{"formula": "Cd3S2Te", "sg": "I-4m2, no. 119", "xc": "r²SCAN", "volume [Å³/atom]": 28.4}
{"formula": "AlInGa2O6", "sg": "R3", "case": "Cd substituting for Al, 1 in 4", "xc": "r²SCAN", "substitution energy [eV]": 7.48}
{"formula": "WS2 (tungsten disulphide)", "case": "neutral S vacancy defect (v_S) in a sheet, 36-atom simulation cell, biaxially strained in-plane by +1.2%", "xc": "GGA-PBE", "ionization energy [eV]": 5.65}
{"formula": "(110)-oriented TiNbRu2 surface", "sg": "P4/mmm, no. 123", "case": "4.3 Å thick film", "xc": "GGA-PBE", "remark": "doubtful: it includes the strain energy of another functional's geometry", "surface energy [J/m2]": 2.25}
{"formula": "(010)-oriented ordered In0.5Ga0.5N surface", "sg": "Pmc21, no. 26", "case": "5.8 Å thick film", "experiment": "In0.5Ga0.5N (alloy, wurtzite, P63mc): band gap = 1.75 eV (film, 295 K, optical absorption)", "xc": "PBE0@PBE", "calculated band gap [eV]": 2.51}
{"formula": "Au4N3Br2Cl", "sg": "C2", "xc": "PBE+D3(BJ)", "density of states within about 0.4 eV of the Fermi level [states/eV per atom]": 0.390}
{"formula": "B3P2N", "sg": "Cmc21, no. 36", "xc": "GGA-PBEsol", "bulk modulus [GPa]": 214}
{"formula": "Hg2Zn4S5Se", "sg": "Cm, no. 8", "case": "neutral Zn vacancy defect (v_Zn) (site 1 of 4), 36-atom simulation cell, with respect to the elemental phases", "xc": "SevenNet-l3i5+D3(BJ) (machine-learned potential)", "formation energy [eV]": 2.53}